* hexagonal VS in P-6m2, no. 187: GGA-PBEsol mean atomic volume 12.7 A^3/atom; vs measured: VS (P63/mmc): volume 14.21 Å³/atom (diffraction)
* monoclinic ordered Mo0.5W2.5Pt in C2/m, no. 12: r²SCAN mean atomic volume 15.7 A^3/atom
* orthorhombic Ba2Bi2O5 in Ima2, no. 46: HSEsol+SOC calculated minimum direct energy gap 0.786 eV
* Al4NAs2Bi in I-4: PET-OMAD-S (machine-learned potential) min. optical phonon freq. at Γ (imag. as negative) 82.29 cm⁻¹
* orthorhombic ScTi3 in Cmcm, no. 63: r2SCAN+SOC density of states within about 0.2 eV of the Fermi energy 0.823 states/eV per atom
* tetragonal Na2SeI4 in I4/mmm, no. 139: HSE calculated band-gap energy 2.24 eV
* ScAlN2 in R3m, +2% uniaxial strain along [0001]: optB88-vdW calculated minimum direct energy gap 3.175 eV
* hexagonal ZnTe in P6422, no. 181, +1.2% isotropic strain within the (11-20) plane: bond-order (force field) (remark: doubtful: it relaxed to a cell whose proportions differ from the given one's by over 8%) min. optical phonon freq. at Γ (imag. as negative) 39.82 cm⁻¹
* KNaCdTe2 in I-4m2: r²SCAN calculated band-gap energy 1.49 eV
* monoclinic Ca2AuZn3 in Cm, no. 8: PET-OMat-S (machine-learned potential) (remark: without LO-TO splitting) ω_max(Γ) 187 cm⁻¹
* orthorhombic Ti5Ir in Cmmm, no. 65: GGA-PBEsol min. optical phonon freq. at Γ (imag. as negative) -48.68 cm⁻¹
* orthorhombic Sr2CdSi in Amm2, no. 38: GGA-PBEsol (remark: without LO-TO splitting) ω_max(Γ) 229 cm⁻¹
* SrCa2NAs in P4/mmm: PET-OMAD-S+D3(BJ) (machine-learned potential) min. optical phonon freq. at Γ (imag. as negative) 60.62 cm⁻¹
* orthorhombic Mo2RhPt in Pmmm, no. 47: PBEsol+DMFT calculated band-gap energy 0.00 eV
* orthorhombic BiSbIn2O6 in Pmn21, no. 31, under uniaxial strain of +2% in the [001] direction, other dimensions fixed: GGA-PBEsol static k value 50.5
* trigonal LiZrSe2 in P-3m1, no. 164: GGA-PBEsol mean atomic volume 19.4 A^3/atom
* YInTe2 in Amm2: PET-MAD-S 1.6 (machine-learned potential) polycrystalline shear modulus in the Voigt-Reuss-Hill approximation 25.48 GPa, E_Hill 64.60 GPa, ν (Hill average) 0.268, polycrystalline P-wave velocity 3.514 km s⁻¹, shear sound speed (polycrystalline) 1.979 km s⁻¹, θD^el 212.7 K
* B4AsP3 in Cm: r²SCAN static k value 8.9
* trigonal Mg5CdSe6 in P31m, no. 157: HSE calculated band-gap energy 3.28 eV
* tetragonal ordered ZnSe0.25S0.5Te0.25 in I-4, no. 82, +1% isotropic strain within the (100) plane: r²SCAN calculated minimum direct energy gap 1.998 eV
* tetragonal ordered ZnS0.5Se0.5 in I-42d, no. 122, -0.5% isotropic strain within the (110) plane: r²SCAN calculated band-gap energy 2.26 eV
* tetragonal Na5AuO2Te in P4/mmm, no. 123: PET-OMAD-S (machine-learned potential) elastic constant C44 8.28 GPa, ν (Hill average) 0.317, polycrystalline P-wave velocity 3.543 km s⁻¹, shear sound speed (polycrystalline) 1.833 km s⁻¹, θD^el 220.3 K
* hexagonal ordered LiSrP0.5Sb0.5 in P-6m2, no. 187, keeping the Li2Sr2PAs lattice: HSE calculated band-gap energy 1.44 eV
* rhombohedral Li4HgN2 in R-3m, no. 166: TM formation energy per atom -0.29 eV/atom
* monoclinic ordered LaSe0.25S0.75At in Cm, no. 8: HSE06+D3(BJ) harmonic average of the effective mass of holes over crystal directions 0.535 mₑ, polycrystalline shear modulus in the Voigt-Reuss-Hill approximation 12.82 GPa, E_Hill 33.76 GPa, highest Γ-point phonon frequency of the simulation cell 282.6 cm⁻¹, formation energy referenced to the R-3m phases of LaSAt and LaSeAt 5.379 meV atom⁻¹, ν (Hill average) 0.316
* K2RhO2F in P-3m1: r²SCAN min. optical phonon freq. at Γ (imag. as negative) 103.7 cm⁻¹, orientationally averaged electronic relative permittivity εr,∞ 4.505, orientationally averaged refractive index in the long-wavelength limit 2.123, double refraction (ne − no) -0.624
* triclinic AgGaCl3Br in P1, no. 1, under uniaxial strain of +2% in the [100] direction, other dimensions fixed: HSE ⟨dNN⟩ 2.294 Å, minimum distance from Cl to its nearest neighbors 2.193 Å, distance from Cl to its farthest first-shell neighbor 2.197 Å
* MoCu6Al in P4/mmm: r²SCAN density of states within about 0.2 eV of the Fermi energy 0.352 states/eV per atom
* rhombohedral CsNO3 in R3m, no. 160: GGA-PBEsol ρ_calc 3.156 g/cc, ⟨dNN⟩ 1.629 Å, lattice constant a 5.827 Å, Cs-site bond length averaged over the 9 nearest neighbours 3.155 Å; vs measured: CsNO3 (P31): density 3.66 g/cm³ (298 K)
* monoclinic ZrTiVS6 in Cm, no. 8: rVV10 density of states within about 0.2 eV of the Fermi energy 0.499 states/eV per atom, spin polarisation of the electronic states near the Fermi level 90.22 %, maximum local spin moment 0.924 μB
* orthorhombic RbKGaF5 in Pmmm, no. 47: LDA calculated minimum direct energy gap 5.762 eV
* orthorhombic Na2PtS2 in Cmc21, no. 36: GW (G₀W₀@HSE06) calculated minimum direct energy gap 3.422 eV